With PET-OMat-S+D3(BJ) (machine-learned potential), we obtain for Rb2Na2MgZn3As4 [Fmm2] (at 3 GPa) (remark: without LO-TO splitting) a highest optical phonon frequency at Γ of 317 cm⁻¹. Calculations on TiNbMo2O6 [R3] with r2SCAN (remark: without LO-TO splitting) yield a highest optical phonon frequency at Γ of 610 cm⁻¹. Calculations on wurtzite InP (-2.4% uniaxial strain along [11-20], other dimensions held) with GFN1-xTB (tight binding) (remark: without LO-TO splitting) yield a highest optical phonon frequency at Γ of 350 cm⁻¹. When unstrained InP (zinc blende, F-43m) is measured, the highest zone-centre phonon is 305 cm⁻¹ (single crystal, 300 K, Raman scattering). With r2SCAN, we obtain for Au3Sn6BiSb2 [C2/m] (-1.5% uniaxial strain along [001]) (remark: without LO-TO splitting) a highest optical phonon frequency at Γ of 125 cm⁻¹.